Calculated properties

We ran HSE06@PBE on a (11-20)-cut slab of CdHgS₂ (film thickness ~8 Å, {110}-oriented with respect to the parent cubic axes, Se in place of the outermost S) and found that its calculated smallest direct gap is 1.761 eV.
We ran GGA-PBE on the (11-20) HgCdSTe surface (R3m) (slab thickness = 6.7 Å) and found that its calculated smallest direct gap is 1.206 eV.
We ran HSE06@PBE on MgZnO₂ (P3m1) and found that its calculated smallest direct gap is 3.584 eV. In experiments on MgZnO2 (alloy, P63mc), the band gap is 4.5 eV (film).
When a 2D sheet of Sn₂PtS₃Se₃ (Cm) (2L) is calculated with HSEsol, the calculated smallest direct gap is 1.657 eV.